Calculated properties

We ran r2SCAN on chalcopyrite lithium indium ditelluride (I4̄2d) (+0.8% equibiaxial strain in (110)) and found that its length of lattice vector a is 6.497 Å, its lattice constant c is 12.78 Å, its theoretical density is 4.643 g/cm³, its mean nearest-neighbour distance is 2.785 Å, its shortest center-to-vertex distance in the In coordination polyhedron is 2.812 Å and its maximum first-shell bond length around indium is 2.816 Å. When unstrained LiInTe2 (chalcopyrite, I-42d) is measured, a = 6.398, c = 12.46 Å. When unstrained LiInTe2 (tetragonal, I-42d) is measured, the density is 4.87 g/cm³.
We ran r2SCAN+rVV10 on WNbS2Se2 (Cm) and found that its length of lattice vector a is 5.748 Å, its b is 3.319 Å, its lattice constant c is 12.74 Å, its theoretical density is 6.896 g/cm³, its mean nearest-neighbour distance is 2.481 Å and its average bond length from Se to its 3 closest atoms is 2.563 Å.
When monoclinic BaCaN₄ (C2) is calculated with r2SCAN, the length of lattice vector a is 6.674 Å, the b is 4.175 Å, the lattice constant c is 6.903 Å, the theoretical density is 4.157 g/cm³, the mean nearest-neighbour distance is 1.640 Å and the lattice angle β of the conventional cell is 104.1 deg.
We ran r2SCAN on HfTiC (Pmn21) and found that its length of lattice vector a is 3.251 Å, its b is 5.221 Å, its lattice constant c is 5.214 Å, its theoretical density is 8.944 g/cm³ and its mean nearest-neighbour distance is 2.173 Å.
When skutterudite iridium triantimonide (-0.8% equibiaxial strain in (111)) is calculated with r2SCAN, the length of lattice vector a is 9.295 Å, the theoretical density is 9.222 g/cm³, the mean nearest-neighbour distance is 2.625 Å, the shortest center-to-vertex distance in the Ir coordination polyhedron is 2.624 Å, the maximum first-shell bond length around iridium is 2.635 Å and the strain along the (111) plane normal is 0.579 %. As measured, unstrained IrSb3 (skutterudite, Im-3) has a = 9.253 Å (298 K) and a density of 9.35 g/cm³.
When rhombohedral TiNbCuAl₃ (R3m) is calculated with r2SCAN, the length of lattice vector a is 5.124 Å, the lattice constant c is 11.91 Å, the theoretical density is 5.248 g/cm³ and the mean nearest-neighbour distance is 2.621 Å.
When monoclinic CrCuTe₄ (P2/m) (+1.5% equibiaxial strain in (100)) is calculated with r2SCAN, the length of lattice vector a is 5.597 Å, the b is 4.028 Å, the lattice constant c is 7.346 Å, the theoretical density is 6.276 g/cm³, the mean nearest-neighbour distance is 2.670 Å and the shortest center-to-vertex distance in the Cu coordination polyhedron is 2.582 Å.
We ran r2SCAN on trigonal RaMgPH (P3m1) (+0.5% equibiaxial strain in (0001)) and found that its length of lattice vector a is 4.490 Å, its lattice constant c is 5.277 Å, its theoretical density is 5.088 g/cm³, its mean nearest-neighbour distance is 2.272 Å, its shortest center-to-vertex distance in the Mg coordination polyhedron is 1.905 Å and its maximum first-shell bond length around magnesium is 1.905 Å.
When tetragonal ScZrTi₂P₂ (I4mm) is calculated with r2SCAN, the length of lattice vector a is 3.707 Å, the lattice constant c is 14.42 Å, the theoretical density is 4.924 g/cm³ and the mean nearest-neighbour distance is 2.656 Å.
We ran r2SCAN on tetragonal Rh₂PdAuNi₄Ge₄ (I4mm) (-0.8% equibiaxial strain in (001)) and found that its length of lattice vector a is 5.051 Å, its lattice constant c is 12.53 Å, its theoretical density is 10.75 g/cm³, its mean nearest-neighbour distance is 2.387 Å, its shortest center-to-vertex distance in the Ge coordination polyhedron is 2.339 Å and its maximum first-shell bond length around germanium is 2.638 Å.
We ran r2SCAN on tetragonal Sc₃InN₄ (P4/mmm) and found that its length of lattice vector a is 3.213 Å, its lattice constant c is 9.138 Å, its theoretical density is 5.380 g/cm³, its mean nearest-neighbour distance is 2.244 Å, its shortest center-to-vertex distance in the Sc coordination polyhedron is 2.216 Å and its maximum first-shell bond length around scandium is 2.315 Å.
When La2TiNbGe2 (P-4m2) (-1% biaxial strain in the (001) plane) is calculated with r2SCAN, the length of lattice vector a is 4.064 Å, the lattice constant c is 8.531 Å, the theoretical density is 6.646 g/cm³, the mean nearest-neighbour distance is 2.848 Å, the shortest center-to-vertex distance in the Nb coordination polyhedron is 2.737 Å and the maximum first-shell bond length around niobium is 2.873 Å.
We ran r2SCAN+rVV10 on trigonal MnSeTe (P3m1) and found that its length of lattice vector a is 3.739 Å, its lattice constant c is 5.820 Å, its theoretical density is 6.164 g/cm³ and its mean nearest-neighbour distance is 2.574 Å.
We ran r2SCAN on alpha′-gallium sesquisulfide (Cc) (4 GPa) and found that its length of lattice vector a is 10.86 Å, its b is 6.264 Å, its lattice constant c is 6.919 Å, its theoretical density is 3.881 g/cm³ and its change in cell volume is -8.239 %. Experiment gives Ga2S3 (Cc) at ambient pressure a density of 3.65 g/cm³ (298 K). Experiment gives Ga2S3 (monoclinic ordered metal-deficient zinc blende, Cc) a = 11.117 Å (Cc setting, powder XRD, on the paper's own axes).
We ran r2SCAN+D3(BJ) on trigonal HfTiS₄ (P3̄m1) (+3.6% equibiaxial strain in (0001)) and found that its length of lattice vector a is 3.650 Å, its lattice constant c is 11.34 Å, its theoretical density is 4.501 g/cm³, its mean nearest-neighbour distance is 2.509 Å, its shortest center-to-vertex distance in the Hf coordination polyhedron is 2.541 Å and its maximum first-shell bond length around hafnium is 2.541 Å.
When rhombohedral Na₂LiAg₃C₆ (R32) is calculated with r2SCAN, the length of lattice vector a is 7.188 Å, the lattice constant c is 15.87 Å, the theoretical density is 3.147 g/cm³, the mean nearest-neighbour distance is 1.749 Å, the shortest center-to-vertex distance in the Na coordination polyhedron is 2.577 Å and the maximum first-shell bond length around sodium is 2.586 Å.
When Li3BrICl (Cc) (+0.75% biaxial strain in the (100) plane) is calculated with r2SCAN, the length of lattice vector a is 7.231 Å, the b is 12.61 Å, the lattice constant c is 7.280 Å, the theoretical density is 2.799 g/cm³, the mean nearest-neighbour distance is 2.476 Å and the shortest center-to-vertex distance in the Li coordination polyhedron is 2.376 Å.
We ran r2SCAN on tetragonal Mg₅CdZn₄Sn₂ (I4/mmm) and found that its length of lattice vector a is 4.424 Å, its lattice constant c is 23.98 Å, its theoretical density is 5.187 g/cm³, its mean nearest-neighbour distance is 2.898 Å, its shortest center-to-vertex distance in the Mg coordination polyhedron is 2.838 Å and its maximum first-shell bond length around magnesium is 3.236 Å.
We ran HSE06 on orthorhombic Cu₂CdSiS₂Se₂ (Fmm2) and found that its length of lattice vector a is 7.897 Å, its b is 7.967 Å, its lattice constant c is 10.69 Å, its theoretical density is 4.833 g/cm³, its mean nearest-neighbour distance is 2.283 Å and its shortest center-to-vertex distance in the Cd coordination polyhedron is 2.590 Å.
We ran r2SCAN on trigonal NaLi₂AcP₂ (P3̄m1) and found that its length of lattice vector a is 4.407 Å, its lattice constant c is 7.252 Å, its theoretical density is 4.437 g/cm³ and its mean nearest-neighbour distance is 2.745 Å.
We ran r2SCAN on tetragonal Al₃NAs₂ (I4̄m2) (+4.5% equibiaxial strain in (001)) and found that its length of lattice vector a is 3.893 Å, its lattice constant c is 14.51 Å, its theoretical density is 3.697 g/cm³, its mean nearest-neighbour distance is 2.251 Å, its shortest center-to-vertex distance in the As coordination polyhedron is 2.422 Å and its maximum first-shell bond length around arsenic is 2.429 Å.
When monoclinic MgCdSeTe (Cc) is calculated with r2SCAN, the length of lattice vector a is 8.867 Å, the b is 8.864 Å, the lattice constant c is 7.669 Å, the theoretical density is 4.625 g/cm³, the mean nearest-neighbour distance is 2.657 Å and the lattice angle β of the conventional cell is 125.1 deg.
When 3R-tungsten disulphide is calculated with rev-vdW-DF2, the length of lattice vector a is 3.174 Å, the lattice constant c is 18.53 Å, the theoretical density is 7.641 g/cm³ and the mean nearest-neighbour distance is 2.417 Å. When WS2 (R3m) is measured, a = 3.162, c = 18.5 Å (3R) and the density is 7.73 g/cm³ (3R).
When orthorhombic IrPt₂Cu (Pmmm) is calculated with PBEsol, the length of lattice vector a is 2.715 Å, the b is 3.833 Å, the lattice constant c is 5.372 Å, the theoretical density is 19.18 g/cm³ and the mean nearest-neighbour distance is 2.676 Å.
We ran r2SCAN on rhombohedral Ta₂V₃Co (R3̄m) and found that its length of lattice vector a is 4.926 Å, its lattice constant c is 12.23 Å, its theoretical density is 11.12 g/cm³ and its mean nearest-neighbour distance is 2.607 Å.
We ran HSE06 on monoclinic Ag₂Al₂SeS₃ (C2) and found that its length of lattice vector a is 11.96 Å, its b is 5.768 Å, its lattice constant c is 5.852 Å, its theoretical density is 4.160 g/cm³, its mean nearest-neighbour distance is 2.355 Å and its lattice angle β of the conventional cell is 118.4 deg.
When tetragonal zirconium oxide sulfide is calculated with r2SCAN, the length of lattice vector a is 3.601 Å, the lattice constant c is 6.375 Å, the theoretical density is 5.595 g/cm³ and the mean nearest-neighbour distance is 2.381 Å. Measurements on ZrOS (cubic, P213) find a density of 4.87 g/cm³.
We ran PBEsol on vacancy-ordered double perovskite caesium hexachloroplatinate and found that its length of lattice vector a is 10.18 Å, its theoretical density is 4.240 g/cm³, its mean nearest-neighbour distance is 2.609 Å, its shortest center-to-vertex distance in the Pt coordination polyhedron is 2.324 Å and its maximum first-shell bond length around platinum is 2.324 Å. Measurements on Cs2PtCl6 (Fm-3m) find a = 10.19 Å (powder) and a density of 4.197 g/cm³.
When rhombohedral ScTl₂InCl₆ (R3) is calculated with PBEsol, the length of lattice vector a is 7.555 Å, the lattice constant c is 18.51 Å, the theoretical density is 4.253 g/cm³, the mean nearest-neighbour distance is 2.669 Å, the shortest center-to-vertex distance in the Tl coordination polyhedron is 3.142 Å and the maximum first-shell bond length around thallium is 3.228 Å.
We ran PBEsol on trigonal CdZn₂S₃ (P3m1) and found that its length of lattice vector a is 3.885 Å, its lattice constant c is 9.634 Å, its theoretical density is 4.474 g/cm³, its mean nearest-neighbour distance is 2.348 Å, its shortest center-to-vertex distance in the S coordination polyhedron is 2.308 Å and its maximum first-shell bond length around sulfur is 2.508 Å.
We ran r2SCAN on tetragonal Ti₂Sn (I4/mmm) and found that its length of lattice vector a is 3.471 Å, its lattice constant c is 9.076 Å, its theoretical density is 6.513 g/cm³, its mean nearest-neighbour distance is 2.867 Å, its shortest center-to-vertex distance in the Sn coordination polyhedron is 2.900 Å and its maximum first-shell bond length around tin is 2.993 Å.
When orthorhombic PbSi₃CGe₃ (Amm2) (+0.75% equibiaxial strain in (010)) is calculated with r2SCAN, the length of lattice vector a is 3.706 Å, the b is 8.243 Å, the lattice constant c is 10.17 Å, the theoretical density is 5.573 g/cm³, the mean nearest-neighbour distance is 2.250 Å and the shortest center-to-vertex distance in the Si coordination polyhedron is 1.947 Å.